Compound & Symmetry & Method & Volume [Å3/atom] & expt. \\
\hline
Ni5ZrO4(BO3)2 & Pmc21 & r2SCAN+U & 9.9 & - \\
Na5Np3O12 & P-62m & r2SCAN & 13.7 & - \\
Sr₂Pd₆Ge & C2/m & r2SCAN & 19.1 & - \\
IrBe₄Cd₃Sn₈P₁₆ & I4̄ & r2SCAN & 22.1 & - \\
ZnSc₂O₄ & Fd3̄m & HSEsol & 11.6 & - \\
K3La(PO4)2 & P21/m & r2SCAN & 14.6 & - \\
SrCu3Sn4O12 & Im-3 & r2SCAN+U & 11.4 & - \\
Ca6SiO8 & Fm-3m & r2SCAN & 13.5 & - \\
Zr₄HO & I4₁md & r2SCAN & 16.4 & - \\
AgSi23O48 & P1 & r2SCAN & 12.8 & - \\
Sc₂TiCo₅B₂ & P4/mbm & r2SCAN & 11.4 & - \\
calcite-type VBO3 & R-3c & HSE06 & 8.9 & volume 8.64 Å³/atom (diffraction) \\
HoMn6Ge6 & P6/mmm & r2SCAN & 14.5 & - \\
MgIr2O6 & P-31m & r2SCAN & 11.1 & - \\
ScTaC & Pmmn & r2SCAN+rVV10 & 15.3 & - \\
Sc₄In₂O & I4/mmm & r2SCAN & 20.5 & - \\
InIrO₄ & P2₁/c & r2SCAN & 11.8 & - \\
Y₅Co₂B₆ & R3̄m & r2SCAN+rVV10 & 15.0 & - \\
BaZnF₄ & Cmc2₁ & r2SCAN & 14.8 & volume 14.85 Å³/atom (295 K, diffraction) \\
LiNbO3-type PbZnO3 & R3c & r2SCAN+rVV10 & 12.1 & - \\
NaSnSbTe₃ & C2/m & r2SCAN+rVV10 & 31.1 & - \\
Zr₂CN & R3̄m & r2SCAN+rVV10 & 12.5 & - \\
MgZr₃O & Cmcm & PBEsol & 18.1 & - \\
SiS₂ & P2₁/c & r2SCAN+rVV10 & 22.9 & SiS2 (I-42d): volume 21.34 Å³/atom (diffraction) \\